First-principles data

| compound | symmetry | system | method | calculated minimum direct band gap [eV] | experimental value |
|---|---|---|---|---|---|
| 1T-platinum diselenide | P-3m1, #164 | 2D form, 2 layers | r²SCAN | 0.957 | - |
| 2H-aluminum phosphide (10-10) surface | - | 16.7 Å film | PBE | 1.922 | bulk AlP (zincblende, F-43m): smallest direct gap = 3.63 eV (4 K, optical) |
| HfSSe | P3m1, #156 | - | vdW-DF-cx | 1.530 | - |
| 4H-zinc sulfide | P6_3mc, #186 | - | HSE06@PBE | 3.213 | band gap = 3.85 eV (4H) |
| alpha-GeTe | R3m | - | HSE06@PBE | 0.701 | - |
| α-germanium selenide | Pnma, #62 | 2D form, 3 layers | HSE03 | 1.270 | GeSe (Pnma): smallest direct gap = 1.52 eV (nanostructure, 4 layers, diffuse reflectance) |
| copper diphosphide | P2_1/c, #14 | - | PBEsol | 0.796 | - |
| cotunnite strontium fluoride (001) surface | - | 7.4 Å film | PBE0@PBE | 9.046 | - |